According to r²SCAN, Sc(HF2)F2 [#146] has an average volume per atom of 18 Å^3/atom.

At the r2SCAN+rVV10 level, ZrSeS [#11] shows an average volume per atom of 24 Å^3/atom.

At the r2SCAN+U level, CrCO3 [#12] shows an average volume per atom of 14 Å^3/atom.

At the r²SCAN level, K2NiCl2F2 [I4/mmm] shows an average volume per atom of 19 Å^3/atom.

According to r²SCAN, EuPtIn4 [#63] has an average volume per atom of 24 Å^3/atom.

At the r²SCAN level, CaY2H4 [R-3m] shows an average volume per atom of 16 Å^3/atom.

At the r²SCAN level, Li8CoO6 [#185] shows an average volume per atom of 9 Å^3/atom.

At the r²SCAN level, Na2Tl5In [I4/mmm] shows an average volume per atom of 28 Å^3/atom.

At the HSE level, BaF2 [#11] shows an average volume per atom of 19 Å^3/atom. When BaF2 (Fm-3m) is measured, the volume is 19.86 Å³/atom (diffraction).

At the GGA-PBE level, CsLuO2 [P63/mmc] shows an average volume per atom of 18 Å^3/atom.

At the r²SCAN level, Cu3Ag2AuSi [#166] shows an average volume per atom of 15 Å^3/atom.

According to r²SCAN, NaBa2TcH6 [#225] has an average volume per atom of 14 Å^3/atom.

According to PBE0, Rb2ZrF6 [P-3m1] has an average volume per atom of 18 Å^3/atom. Measurements on it find a volume of 17.60 Å³/atom (diffraction).

At the r²SCAN level, Ti2MoB6 [#166] shows an average volume per atom of 9 Å^3/atom.

According to HSEsol, Li2CdSiS4 [#121] has an average volume per atom of 20 Å^3/atom.

At the r²SCAN level, Na3Mn(CO3)As [#4] shows an average volume per atom of 16 Å^3/atom.

At the r²SCAN level, RbIrF6 [#166] shows an average volume per atom of 16 Å^3/atom.

At the GGA-PBE level, NiGeSi2 [#166] shows an average volume per atom of 17 Å^3/atom.

According to r2SCAN+rVV10, CdMnI4 [#82] has an average volume per atom of 40 Å^3/atom.

At the HSE level, RbBaTaO4 [#11] shows an average volume per atom of 26 Å^3/atom.

At the r²SCAN level, Eu2(SO4)3 [C2] shows an average volume per atom of 18 Å^3/atom.

According to HSEsol, La2NH3 [#132] has an average volume per atom of 16 Å^3/atom.

At the r2SCAN+rVV10 level, SnS [#31] shows an average volume per atom of 27 Å^3/atom. As measured, SnS (Pnma) has a volume of 24.54 Å³/atom (diffraction).

According to r²SCAN, TlAu2(CN)3 [#160] has an average volume per atom of 21 Å^3/atom.